We ran PET-OMat-S+D3(BJ) (machine-learned potential) on wurtzite GaSb [P63mc] (remark: without LO-TO splitting) and found that its top zone-centre optical mode is 221 cm-1. Experiment gives GaSb (F-43m) a highest zone-centre phonon of 226 cm⁻¹ (by Raman scattering, on a bulk sample).
We ran PBEsol on LiBiZr2S6 [Pmm2] and found that its calculated density is 3.867 g/cm³, its mean nearest-neighbour (NN) spacing is 2.442 Å, its lattice parameter along the a axis is 4.145 Å, its lattice constant b is 9.839 Å, its c is 6.220 Å and its average distance from the S site to its first coordination shell is 2.531 Å.
We ran rev-vdW-DF2 on ordered W<sub>0.5</sub>Mo<sub>0.5</sub>S<sub>0.5</sub>Te<sub>1.5</sub> [P3m1] (+1% uniaxial strain along [11-20]) and found that its V/N is 23 Å³ per atom.
We ran PBEsol on ordered TaGa<sub>0.5</sub>Al<sub>0.5</sub> [Pmmm] (-0.75% biaxial strain in the (001) plane) and found that its longest center-to-vertex distance in the Al coordination polyhedron is 2.848 Å and its strain component in the direction normal to (001) is 0.353 %.
We ran MACE-MPA-0 (machine-learned potential) on ZnSiO<sub>3</sub> [R32] and found that its heat of formation is -2.2 eV atom⁻¹. In experiments on ZnSiO3 (phase not stated), the formation enthalpy is -294.6 kcal/mol (298 K).
When ordered Hf<sub>0.25</sub>Zr<sub>0.375</sub>Ti<sub>0.375</sub>N [P2/m] (-3% biaxial strain in the (001) plane) is calculated with PBEsol, the V/N is 10 Å³ per atom.
When O3-NaRhO2 [R-3m] (+1.5% biaxial strain in the (0001) plane, other dimensions held) is calculated with PBEsol, the E(ε) − E(0) is 5.041 meV/atom and the average in-plane stress (tensile positive) is 5.313 GPa.
We ran LDA on CdCl<sub>2</sub> [P-4m2] and found that its V/N is 26 Å³ per atom. When CdCl2 (R-3m) is measured, the volume is 24.94 Å³/atom (diffraction).
When CdNi<sub>3</sub>O<sub>4</sub> [Pm-3m] (+0.5% uniaxial strain along [111]) is calculated with CHGNet 0.3.0 (machine-learned potential), the E(ε) − E(0) is 0.099 meV/atom and the stress along the uniaxial loading direction (positive for tension) is 0.618 GPa.
We ran LAK on Pb<sub>4</sub>SnSeTe<sub>4</sub> [Imm2] and found that its hole conductivity effective mass (directional harmonic mean) is 0.106 m_0.
When Mo<sub>2</sub>VN<sub>3</sub> [Cmc2<sub>1</sub>] is calculated with PBE, the calculated E<sub>gap</sub> is 0.0 eV.
When a sheet of WMoS2Te2 (+4.8% biaxial strain in its plane) is calculated with rev-vdW-DF2, the valence band maximum below the vacuum level is 5.1 eV.
We ran r2SCAN on ScCu<sub>2</sub>InO<sub>4</sub> [C2/m] (-1.5% uniaxial strain along [001]) (remark: doubtful) and found that its hole conductivity effective mass (directional harmonic mean) is 3.147 m_0.
When Pb2HfZrO6 [P4/mmm] (on the lattice of Pb2HfTiO6) is calculated with PBEsol, the calculated minimum vertical band gap is 2.272 eV.
We ran PBE+D3(BJ) on ordered GaTe<sub>0.5</sub>Se<sub>0.5</sub> [R3m] (-1% biaxial strain in the (0001) plane) (remark: without LO-TO splitting) and found that its top zone-centre optical mode is 297 cm-1.
When Ca<sub>2</sub>ZnN<sub>2</sub> [I4/mmm] (+2.4% uniaxial strain along [110]) is calculated with HSE06@PBE, the calculated minimum vertical band gap is 1.970 eV. As measured, unstrained Ca2ZnN2 (crystalline Ca2ZnN2, I4/mmm) has a smallest direct gap of 1.9 eV (powder).
We ran PBEsol on rutile GeO<sub>2</sub> [P4<sub>2</sub>/mnm] (remark: doubtful) and found that its elastic stiffness c12 is 189.9 GPa, its Poisson's ratio (Hill) is 0.266 and its longitudinal acoustic velocity (polycrystalline average) is 8.296 km/s. In experiments on it, the C12 is 188.2 GPa (single crystal, ultrasonics), the Poisson's ratio is 0.26 (tetragonal) and the longitudinal speed of sound is 8.56 km/s (rutile, 298 K).
When ordered Si<sub>0.5</sub>Sn<sub>0.5</sub> [I-4m2] is calculated with RPBE (remark: doubtful: it includes the strain energy of another functional's geometry), the heat of formation is 0.4 eV atom⁻¹.
We ran PBE on Fe<sub>2</sub>CuNi<sub>5</sub> [Pmmm] and found that its electronic density of states near the Fermi level (within about 0.2 eV) is 0.762 states/eV per atom, its spin polarization near the Fermi level is -54.47 % and its maximum local spin moment is 2.916 μ_B.
We ran MACE-MPA-0 (machine-learned potential) on Sn<sub>3</sub>N<sub>4</sub> [P31c] and found that its heat of formation is 0.2 eV atom⁻¹.
When Sn<sub>2</sub>GeSe<sub>3</sub> [P-3m1] is calculated with MACE-MPA-0 (machine-learned potential), the V/N is 26 Å³ per atom.
We ran PBE on SnSiGe2 [I-42d] (+2% uniaxial strain along [001]) and found that its lowest zone-center optical phonon frequency (negative if imaginary) is 65.52 cm-1.
We ran PBE on La<sub>4</sub>As<sub>2</sub>O<sub>3</sub> [P-6m2] and found that its calculated density is 6.051 g/cm³, its mean nearest-neighbour (NN) spacing is 2.595 Å, its lattice parameter along the a axis is 7.650 Å, its c is 4.080 Å and its mean bond length between the As site and its 6 nearest neighbours is 3.007 Å.
When Y<sub>2</sub>O<sub>2</sub>Se [P-3m1] is calculated with LAK, the electron effective mass m* is 0.67 m_0.
When ordered NbS<sub>1.5</sub>Se<sub>0.5</sub> [P-6m2] (P-6m2 order with 15% unlike pairs) is calculated with PBE+D3(BJ) (remark: doubtful), the electronic density of states near the Fermi level (within about 0.4 eV) is 0.697 states/eV per atom.
When ordered HgSe<sub>0.25</sub>Te<sub>0.75</sub> [R3m] (+1% uniaxial strain along [0001]) is calculated with PBE, the lattice parameter along the a axis is 4.635 Å, the c is 45.91 Å, the calculated density is 7.372 g/cm³, the mean nearest-neighbour (NN) spacing is 2.823 Å, the shortest bond length from Te to its first coordination sphere is 2.870 Å and the longest center-to-vertex distance in the Te coordination polyhedron is 2.904 Å.
We ran PBE+D3(BJ) on TaWS4 [P-3m1] (+2.4% biaxial strain in the (0001) plane) and found that its strain component in the direction normal to (0001) is -0.624 %.
When antiperovskite Cr3GaN [Pm-3m] is calculated with PBEsol, the V/N is 11 Å³ per atom.
We ran PBE on Nb<sub>2</sub>CN [P4/mmm] and found that its elastic stiffness c13 is 137.4 GPa, its elastic stiffness c33 is 642.8 GPa, its elastic stiffness c44 is 139.7 GPa, its free-carrier plasma energy averaged over all directions is 8.299 eV, its unscreened plasma energy in the basal plane is 8.303 eV and its Drude plasma frequency for light polarized along c is 8.292 eV.
We ran GFN1-xTB (tight binding) on ordered CuCl<sub>0.5</sub>I<sub>0.5</sub> [P3m1] and found that its bulk modulus B is 53 GPa.
When hexagonal ZnTe [P6<sub>3</sub>mc] (+1.6% biaxial strain in the (0001) plane) is calculated with HSE06, the calculated minimum vertical band gap is 1.697 eV. Measurements on ZnTe (P63mc) find a band gap of 2.3 eV (nanostructure, micro-photoluminescence of single nanowires at room temperature).
We ran r2SCAN on MoSnCaO6 [P312, no. 149] and found that its electron effective mass m* is 0.87 m_0.